DFT results

orthorhombic Sn2GaInAg8Sb4 (space group Fmm2, no. 42) by LDA (remark: doubtful: it includes the strain energy of another functional's geometry) => formation energy 0.10 eV per atom
tetragonal Sn12Ag2SrBa (space group I4/mmm, no. 139) by PBEsol => formation energy -0.20 eV per atom
orthorhombic GeS2 (space group Fdd2, no. 43) by PBEsol => formation energy -0.35 eV per atom [experiment: GeS2 (P21/c): formation enthalpy -125 kJ/mol (at 298 K, by fluorine bomb calorimetry)]
rhombohedral Zn3Ca2Sr2 (space group R-3m, no. 166) by PBEsol => formation energy -0.12 eV per atom
MoGe (space group P213) by r2SCAN => formation energy -0.08 eV per atom
tetragonal CuWTi2 (space group P4/mmm, no. 123) by r2SCAN => formation energy -0.06 eV per atom
orthorhombic SnS (space group P2_12_12_1, no. 19) by r2SCAN => formation energy -0.49 eV per atom [experiment: SnS (Pnma): formation enthalpy -100 kJ/mol, or -0.518 eV/atom (298 K)]
ZnGaNO (space group Pmc21) by PBEsol+D3(BJ) (remark: doubtful: it includes the strain energy of another functional's geometry) => formation energy -0.98 eV per atom
tetragonal AlCa2Sr (space group P4/mmm, no. 123) by HSE06 (remark: doubtful: it includes the strain energy of another functional's geometry) => formation energy -0.07 eV per atom
tetragonal AlCu2Ni (space group I-4m2, no. 119) by WC (remark: doubtful: it includes the strain energy of another functional's geometry) => formation energy -0.29 eV per atom
Zr4CuAs (space group P4/mcc) by PBEsol => formation energy -0.54 eV per atom
La3Pt3InGaSn (space group Pm) by HSE06 => formation energy -1.18 eV per atom
CaScB4 (space group P6/mmm) by optB86b-vdW (remark: doubtful: it includes the strain energy of another functional's geometry) => formation energy -0.57 eV per atom
Ag4Cu (space group P4/mmm) by HSE06 (remark: doubtful: it includes the strain energy of another functional's geometry) => formation energy 0.04 eV per atom
orthorhombic Ba3SiI2 (space group Fddd, no. 70) by SOGGA (remark: doubtful: it includes the strain energy of another functional's geometry) => formation energy -1.21 eV per atom
rhombohedral AlB3N4 (space group R3m, no. 160) by BEEF-vdW (remark: doubtful: it includes the strain energy of another functional's geometry) => formation energy -0.92 eV per atom